Calculated properties

When Th (Fm-3m) is measured, the volume is 32.86 Å³/atom (diffraction). Th (space group Fm-3m) (spin polarization neglected) was studied in DFT-r2SCAN, where its volume equals 32.0 Å³/atom.